DFT results

| Crystal | Space group | System | Method | Remark | Magnetic moment [μB/atom] | lab value |
|---|---|---|---|---|---|---|
| tetragonal NbVF$_{6}$ | #139 | - | BEEF-vdW | - | 0.00 | - |
| monoclinic Ta$_{2}$TiO$_{6}$ | #12 | 67% unlike-species pairs, C2/m ordering | GGA-PBEsol | - | 0.08 | - |
| NiO | I4/mmm | - | SCAN | not the ground state | 1.00 | - |
| monoclinic KNaPuCl$_{6}$ | #8 | +2% (001) biaxial strain | BEEF-vdW | - | 0.44 | - |
| orthorhombic TiCu$_{2}$ | #63 | - | HSEsol | - | 0.45 | - |
| tetragonal CrPt$_{5}$ | #123 | -1% (001) biaxial strain | DFT-LDA | - | 0.00 | - |
| monoclinic HfVSe$_{3}$Te | #6 | moments aligned ferromagnetically | HSE06+D3(BJ) | - | 0.24 | - |
| tetragonal KNaMnH$_{6}$ | #129 | - | rMGGAC | - | 0.33 | - |
| tetragonal BaMn$_{2}$Ge$_{2}$ | #139 | magnetic moments reversed on every other (110) plane | rVV10 | - | 0.00 | - |
| tetragonal NiIn$_{2}$S$_{4}$ | #82 | - | r²SCAN | - | 0.29 | - |
| RuPd3Ge2Si2 | P4mm | +1.5% biaxial strain in the (001) plane, other dimensions held | r²SCAN | - | 0.07 | - |
| B20 MnSi | - | -0.5% (110) biaxial strain | r²SCAN | - | 0.98 | unstrained MnSi (cubic B20, P213): saturation moment per atom = 0.2 μB (single crystal, SQUID magnetometry) |